DFT results

Task: estimate the MACE-MPA-0 (machine-learned potential) result for Ir4HgTl3 (space group P4/mmm).
Answer: volume 18.0 Å³/atom

Q: What does optB88-vdW give for CoPd2 (space group Pnma)?
A: The density of states within about 0.4 eV of the Fermi level is 1.170 states/eV per atom, the spin polarisation near the Fermi level is -63.90 % and the largest spin moment on one atom is 1.921 μB.

Task: estimate the HSE06 result for Cs2PbF6 (space group Fm-3m).
Answer: calculated band gap 5.84 eV

Q: What does PET-OMat-S (machine-learned potential) give for ordered Mg2Zr0.5Ti0.5FeRh4 (space group I4/mmm)?
A: The bulk modulus is 153 GPa.

Q: What does PET-OMat-S (machine-learned potential) give for the Ti-Zn compound Ti3Zn5 (space group Pmmm)?
A: The lowest optical phonon at the zone centre (negative if imaginary) is 96.00 cm⁻¹.

Task: estimate the r²SCAN result for AlNiO3 (aluminum nickel oxide) (space group R3c).
Answer: elastic Debye temperature 766.4 K

Task: estimate the GW (G0W0 from r2SCAN) result for cubic K2TeBr6 (space group Fm-3m) (-3% uniaxial strain along [001]).
Answer: calculated band gap 3.36 eV
When unstrained K2TeBr6 (P21/c) is measured, the optical gap is 2.17 eV (optical).

Task: estimate the LDA result for VBr2I (space group Ama2) (up-up-down-down spin configuration).
Answer: largest spin moment on one atom 1.625 μB and energy relative to the parallel start 14.98 meV per V atom

Task: estimate the PBEsol result for BiAgCs2Cl6 double perovskite ((001)-plane biaxial strain: -1.5%).
Answer: hole mass (harmonic mean over directions) 0.362 m_e, energy relative to the unstrained cell 2.678 meV/atom and mean in-plane stress, positive in tension -0.917 GPa

Q: What does vdW-DF-cx give for Bi2Na2O2SSe (space group Cm) (remark: doubtful: it includes the strain energy of another functional's geometry)?
A: The energy relative to the P4mm order is 9.326 meV/atom.

Task: estimate the sX-LDA result for ordered Mg0.5Cd0.5S (space group Pmn21) (remark: doubtful: it includes the strain energy of another functional's geometry).
Answer: energy relative to the Pmc21 order 2.469 meV/atom

Task: estimate the HSE06 result for Ca2ScFe3O8 (calcium scandium iron oxide) (space group Cm).
Answer: calculated band gap 2.01 eV

Task: estimate the PBEsol result for IrPtRh4Ni2Al8 (space group Imm2).
Answer: calculated band gap 0.00 eV

Q: What does r²SCAN give for MgHfTe2 (space group P63/mmc)?
A: The volume is 24.8 Å³/atom.

Q: What does PET-MAD-S 1.6+D3(BJ) (machine-learned potential) give for KrF3 (space group P21/c) (under 0.5 GPa)?
A: The volume is 16.2 Å³/atom.

Task: estimate the r2SCAN+D3(BJ) result for LaFCl2 (space group R3m) (under 2 GPa).
Answer: hole mass (harmonic mean over directions) 0.965 m_e

Q: What does LDA give for TlI-type SnS (-1.6% uniaxial strain parallel to [010])?
A: The onset of strong absorption (10 per μm) is 1.205 eV, the reflectance at 589 nm is 57.21 %, the refractive index at 589 nm is 5.285, the extinction coefficient at 589 nm is 3.147, the refractive index at 193 nm is 1.035 and the extinction coefficient at 193 nm is 2.056.
In the lab, unstrained SnS (orthorhombic) shows a refractive index of 3.6 (single crystal, infrared, extrapolated to zero wavelength, excluding lattice and free-carrier parts, infrared reflection).

Task: estimate the HSE06+D3 result for C2H7N3Se2 (space group P-1).
Answer: calculated smallest direct gap 2.057 eV

Q: What does r²SCAN give for Sc3As2Se (space group P-3m1) (under uniaxial strain of +1.5% in the [11-20] direction, other dimensions fixed)?
A: The mean distance to the nearest neighbour is 2.710 Å, the shortest distance from Sc to its first shell of neighbours is 2.678 Å and the longest distance from Sc to its first shell of neighbours is 2.837 Å.

Q: What does MACE-MPA-0 (machine-learned potential) give for Mg2PtO4 (space group Cmmm)?
A: The bulk modulus is 109 GPa.

Q: What does r²SCAN give for Cu2SnTe3 (copper tin telluride) (space group Cc) (-3% uniaxial strain parallel to [001])?
A: The density of states within about 0.4 eV of the Fermi level is 0.189 states/eV per atom, the energy relative to the unstrained cell is 5.196 meV/atom and the uniaxial stress, positive in tension is -1.811 GPa.

Task: estimate the optPBE-vdW result for CaMgCu2As2 (calcium magnesium copper arsenide) (space group P-3m1).
Answer: density of states within about 0.2 eV of the Fermi level 0.059 states/eV per atom

Q: What does r²SCAN give for the Ta-Ru-Co compound TaRuCo2 (space group P4/mmm) (+2.4% uniaxial strain parallel to [100])?
A: The lattice constant c is 3.682 Å, the density is 12.98 g/cm³, the mean distance to the nearest neighbour is 2.596 Å, the shortest distance from Co to its first shell of neighbours is 2.596 Å, the longest distance from Co to its first shell of neighbours is 2.644 Å and the mean transverse strain is -0.870 %.

Q: What does rev-vdW-DF2 give for cubic GeTe (under 2 GPa)?
A: The bulk modulus is 59 GPa.
In experiments on GeTe (R3m) at ambient pressure, the bulk modulus is 36.7 GPa (resonant ultrasound spectroscopy at room temperature).